Computed values

At the r2SCAN level, K$_2$O$_4$W [C2/m] shows a volume of 18.2 Å³/atom. In experiments on it, the volume is 18.36 Å³/atom (diffraction).
At the r2SCAN level, CoFeP [Pnma] shows a density of 7.50 g/cm³, an energy above competing phases of -30 meV/atom, a cohesive energy of 4.69 eV/atom and a states at Fermi level of 0.25 per eV per atom.
At the r2SCAN level, BrKO$_3$ [P2$_1$3] shows a volume of 19.0 Å³/atom. Measurements on BrKO3 (R3m) find a volume of 16.95 Å³/atom (diffraction).
At the r2SCAN+rVV10 level, F$_8$PbTh [P2$_1$2$_1$2] shows an energy of formation of -3.27 eV/atom.
At the PBE level, shandite-type Ni$_3$S$_2$Tl$_2$ shows a net moment of 0.00 μB/atom.
According to r2SCAN+rVV10, BaGaPt [P2$_1$3] has a density of 8.37 g/cm³, an energy above competing phases of -82 meV/atom, a cohesive energy of 4.69 eV/atom and a states at Fermi level of 0.64 per eV per atom.
According to r2SCAN, CdS$_4$SiSr [Ama2] has a net moment of 0.00 μB/atom.
At the r2SCAN level, AsEuFZn [R-3m] shows a calculated band gap of 0.24 eV.
According to HSE06, with the vacuum from r2SCAN+rVV10, a (0001) slab of As$_4$BaO$_6$Te [P6/mmm] has an ionisation energy by HSE06 at the most stable face of 5.20 eV and an electron affinity by HSE06 of 3.86 eV.
At the DFT code (rVV10) level, Cd-MOF-74 with Ni substituted at 3 of the six metal sites and H on the linker rings shows a binding of PH3 of 88.3 kJ/mol, a binding of CO2 of 42.4 kJ/mol, a largest sphere that fits of 11.6 Å and a largest sphere that passes of 11 Å.
According to r2SCAN+rVV10, Cl$_6$CsNa$_2$Y [P2$_1$] has a calculated band gap of 5.65 eV.
According to r2SCANh, CuIrSnZr [F-43m] has a calculated least direct gap of 1.56 eV and a density of 11.51 g/cm³.
At the PET-MAD corrected by r2SCAN, by classical dynamics level, Na$_3$O$_4$P [P2$_1$] (element: Na, temperature: 600, vacancies: 2) (remark: an upper limit) shows a log10 of Na's tracer diffusion coefficient (or its upper limit) at 600 K with 2% of its sites empty, in dynamics under a potential corrected by DFT of -6.56 cm²/s and a log ionic conductivity of Na (or its upper limit) at 600 K with 2% of its sites empty of -1.38 log₁₀ of S/cm.
According to r2SCAN with spin-orbit coupling, sulvanite Cu$_3$NbTe$_4$ has a split-off energy of the valence edge in r2SCAN of 0.261 eV, a spin splitting at the valence edge in r2SCAN of 2 meV, a spin splitting at the conduction edge in r2SCAN of 2 meV, a Rashba coefficient of the conduction edge in r2SCAN of 0.11 eV Å and a share of the conduction edge's spins on one axis in r2SCAN of 50 %.
According to PBEsol, a 2H-BN voltage-blocking layer 10 µm thick with 5e16 cm-3 doping has an energy above the binaries of 16.4 meV per atom.
According to r2SCAN+rVV10, H$_2$O$_2$Zn [P2$_1$2$_1$2$_1$] has a calculated least direct gap of 3.43 eV.
At the HSE06 level, ordered K$_{0.5}$Na$_{1.5}$ThP$_2$ [P-3m1] shows a calculated band gap of 1.86 eV.
According to r2SCAN+rVV10, AuBiSr [P4/nmm] has a density of 9.24 g/cm³, a cohesive energy of 3.47 eV/atom and a states at Fermi level of 0.198 per eV per atom.
According to r2SCAN, CuHg$_2$Ti [I-4m2] has an energy of formation of 0.15 eV/atom.
At the r2SCAN level, B$_8$Ni$_9$Zn$_2$ [C2/m] shows a volume of 8.6 Å³/atom.
At the r2SCAN+rVV10 level, SrAlSi [P-6m2] shows a density of 3.20 g/cm³, an energy above competing phases of -40 meV/atom, a cohesive energy of 3.98 eV/atom and a states at Fermi level of 0.38 per eV per atom.
At the r2SCAN level, CdBeTe2 [I-42d] shows a volume of 28.2 Å³/atom.
At the r2SCAN level, NbO-type NW shows a shear modulus of 245 GPa and a Young's modulus of 603 GPa. Experiment gives NW (phase not stated) a Young's modulus of 390 GPa (single crystal).
At the r2SCAN level, a (110) slab of CoFePr$_2$Si$_6$ [Amm2] (spin polarisation off) shows a work function of 3.97 eV.